As measured, Te (P3121) has a highest zone-centre phonon of 141 cm⁻¹ (Raman at room temperature).
Task: estimate the vdW-DF-C09 result for trigonal Te in P3121 (remark: without LO-TO splitting).
Answer: top optical phonon 116 cm⁻¹

Task: estimate the rev-vdW-DF2 result for PbSnO2 in P4mm (uniaxial strain ε = +1.5% along [110]).
Answer: lattice constant a 3.950 Å, lattice constant c 4.894 Å, density 7.783 g/cm³, mean distance to the nearest neighbour 2.266 Å, shortest distance from Sn to its first shell of neighbours 2.233 Å and longest distance from Sn to its first shell of neighbours 2.233 Å

Q: What does DFT (LDA) give for a two-dimensional crystal of InGaSe3 (in-plane uniaxial ε = +1%, ⊥ shortest lattice translation) (remark: doubtful)?
A: The ionization potential is 6.36 eV.

Task: estimate the DFT-HSE06 result for a sheet of LiInCl4.
Answer: theoretical band gap 4.89 eV